DFT results

BaNi$_4$Ga$_6$ (#187), neutral V$_{Ga}$ (11-fold site), 33-atom cell, μ$_i$ = μ$_i$(pure element) by r2SCAN+rVV10 => energy of formation 2.30 eV
Sc$_3$MnNi$_2$ (#123), (110) surface, 8.8 Å thick film by r²SCAN => surface energy σ 1.34 J/m2
Ta3S4 (P63/m) by r²SCAN => length of lattice vector a 9.655 angstrom, length of lattice vector c 3.335 angstrom, mass per unit volume 8.277 g/cc, mean nearest-neighbour (NN) spacing 2.477 angstrom, separation of the closest pair of atoms 2.458 angstrom
Mn$_5$FeCo$_4$ (#123) by PET-OMat-S (machine-learned potential) => bulk modulus B$_0$ 168 GPa
Ba$_3$VO$_5$ (#140), neutral v$_{Ba}$ (10-fold site), 36-atom cell, μ$_i$ = μ$_i$(pure element) by WC (remark: doubtful: it includes the strain energy of another functional's geometry) => energy of formation 2.44 eV
ScIn$_2$CrO$_6$ (#146), Sn$_{Cr}$, site fraction 1/4 by r²SCAN (remark: doubtful: the moment doesn't fit the electron count, so bands are partly filled on this k-mesh) => net spin magnetisation per cell 9.043 Bohr magnetons, largest on-site spin moment 2.595 Bohr magnetons
Ti2Mn2Ir2AlGe (P-4m2), neutral Ti vacancy (site 2 of 2), 32-atom cell, from the pure elements by PBEsol => energy of formation 3.16 eV
NaLiMnI$_4$ (#82) by PBEsol (remark: doubtful) => electron effective mass 6.88 m_0
wolframite-type MgMoO4 (P2/c), Bi substituting for Mo, 1 in 4 by LDA => net spin magnetisation per cell 0.999 Bohr magnetons, largest on-site spin moment 0.209 Bohr magnetons
V$_4$GaS$_8$ (#216) by PBEsol => length of lattice vector a 9.507 angstrom, mass per unit volume 4.096 g/cc, mean nearest-neighbour (NN) spacing 2.260 angstrom, separation of the closest pair of atoms 2.258 angstrom [lab value: a = 9.661 Å (300 K, X-ray powder diffraction)]
AlMoCN (P3m1), neutral Mo-on-Al antisite, 36-atom cell by PBEsol => near-Fermi-level density of states (DOS, window half-width ≈ 0.4 eV) 0.439 states/eV per atom
BaInP (#62), (100) surface, 11.4 Å thick film by r2SCAN+SOC => calculated band gap 0.00 eV
YScAgCu (P4mm), Pd substituting for Cu, 1 in 8 by LDA (remark: doubtful: it includes the strain energy of another functional's geometry) => substitution energy -1.46 eV
Ta$_3$TiV$_2$C$_6$ (#156), neutral v$_{Ti}$, 48-atom cell, μ$_i$ = μ$_i$(pure element) by r²SCAN => energy of formation 6.41 eV
La4NiPt5Mn2Si8 (Fmm2) by SevenNet-l3i5 (machine-learned potential) => polycrystalline shear wave velocity 2.159 km/s, Debye temperature derived from elastic moduli 276.4 K
Mn$_2$FeCo (#25), Al$_{Fe}$, site fraction 1/8 by PBEsol => near-Fermi-level density of states (DOS, window half-width ≈ 0.4 eV) 1.194 states/eV per atom